Simulation summary

Li2VCo3O8 in R3m by DFT-PBE → mass per unit volume 4.651 g/cm3, average distance from each atom to its closest neighbor 1.830 Å, a 5.715 Å, lattice parameter c 14.00 Å, ⟨d⟩ from the V site to its 4 NNs 1.780 Å
CuZr in Pm-3m, -1% uniaxial strain along [110] by DFT-r2SCAN → mass per unit volume 7.464 g/cm3, average distance from each atom to its closest neighbor 2.812 Å, shortest Zr–neighbor distance in the first coordination shell 2.812 Å, distance from Zr to its farthest first-shell neighbor 2.824 Å, average lateral strain 0.432 % [expt.: unstrained CuZr (amorphous): density = 7.404 g/cm³]
barium manganese arsenide in I4/mmm, at 20 GPa by DFT-PBEsol → mass per unit volume 8.018 g/cm3, average distance from each atom to its closest neighbor 2.454 Å, ⟨d⟩ from the Mn site to its 4 NNs 2.295 Å
CdHg4Se5 in I-4m2 by DFT-PBE → mass per unit volume 7.114 g/cm3, average distance from each atom to its closest neighbor 2.705 Å, a 4.429 Å, lattice parameter c 31.17 Å, ⟨d⟩ from the Hg site to its 4 NNs 2.712 Å
indium(II) sulfide in C2/m by r2SCAN+D3(BJ) → mass per unit volume 5.166 g/cm3, average distance from each atom to its closest neighbor 2.546 Å, a 11.56 Å, cell parameter along the b axis 3.954 Å, lattice parameter c 4.415 Å, cell angle beta (conventional cell) 110.7 ° [expt.: InS (orthorhombic, Pnnm): density = 5.2 g/cm³ (298 K)]
NbTaC2 in P4/mmm by DFT-PBE → mass per unit volume 11.00 g/cm3, average distance from each atom to its closest neighbor 2.238 Å, a 3.170 Å, lattice parameter c 4.476 Å, ⟨d⟩ from the Nb site to its 6 NNs 2.240 Å
ScAlN2 in Pna21 by DFT-PBE → mass per unit volume 3.360 g/cm3, average distance from each atom to its closest neighbor 1.948 Å, a 5.785 Å, cell parameter along the b axis 6.787 Å, lattice parameter c 5.033 Å, min. NN distance for Al 1.893 Å
HgMnSSe in P3m1 by DFT-PBEsol (remark: not the ground state) → mass per unit volume 6.099 g/cm3, average distance from each atom to its closest neighbor 2.445 Å, a 4.146 Å, lattice parameter c 6.704 Å, ⟨d⟩ from the Mn site to its 4 NNs 2.480 Å
zinc blende ZnSe, (001)-plane biaxial strain: -3% by DFT-PBE → mass per unit volume 5.221 g/cm3, average distance from each atom to its closest neighbor 2.464 Å, shortest Se–neighbor distance in the first coordination shell 2.464 Å, distance from Se to its farthest first-shell neighbor 2.464 Å, lattice strain Δd/d_0 of the (001) planes 3.381 % [expt.: unstrained ZnSe (F-43m): density = 5.266 g/cm³]
KHgAs in P63/mmc by DFT-PBEsol → mass per unit volume 5.902 g/cm3, average distance from each atom to its closest neighbor 2.947 Å, a 4.530 Å, lattice parameter c 9.961 Å, ⟨d⟩ from the Hg site to its 3 NNs 2.615 Å [expt.: a = 4.506, c = 9.976 Å (diffraction)]
Ga4PAs2Sb in Pmm2 by DFT-PBE → mass per unit volume 4.941 g/cm3, average distance from each atom to its closest neighbor 2.465 Å, a 4.102 Å, cell parameter along the b axis 8.232 Å, lattice parameter c 5.786 Å, ⟨d⟩ from the Ga site to its 4 NNs 2.516 Å
Sc2YGa3N6 in Cm by DFT-PBE → mass per unit volume 5.592 g/cm3, average distance from each atom to its closest neighbor 2.058 Å, a 9.794 Å, cell parameter along the b axis 4.553 Å, lattice parameter c 6.428 Å, cell angle beta (conventional cell) 102.0 °